bismuth disulfide (BiS2) [No. 12], uniaxially strained by -1.6% along [100] | SCAN | computed E_gap 1.06 eV [observed: unstrained BiS2 (C2/m): optical gap 1.1 eV (at an unstated temperature, by UV-Vis-NIR spectroscopy)]
Ba3HfSn2O9 [No. 65] | GGA-PBE | enthalpy of formation -2.59 eV per atom
ordered PtGe0.25Si0.75 [No. 160] | GGA-PBE | density 12.48 g/cc | average nearest-neighbour interatomic distance 2.516 Å | lattice parameter a 7.044 Å | lattice parameter c 8.703 Å | average distance from the Pt site to its 13 nearest neighbors 2.977 Å
HfTaN2 [No. 187] | PET-OMat-S (machine-learned potential) | enthalpy of formation -1.45 eV per atom
löllingite (iron diarsenide) | LDA | Debye temperature derived from elastic moduli 544.3 K [observed: Debye temperature 510 K (single crystal, calorimetric, specific heat)]
RbMoRuAs2 [No. 119], uniaxially strained by +2.4% along [110] | PET-OMAD-S (machine-learned potential) | strain energy 3.313 meV atom⁻¹ | uniaxial stress (+ tensile, − compressive) 1.962 GPa
NiAl4 [C2/m] | LDA | smallest first-neighbour distance of nickel 2.472 Å | longest Ni bond length in the first coordination shell 2.724 Å
PdNiGeSi [No. 31], under biaxial strain of +4.5% in the (001) plane | PET-OMAD-S (machine-learned potential) | strain energy 31.62 meV atom⁻¹ | average of the two in-plane principal stresses (tension taken as positive) 7.530 GPa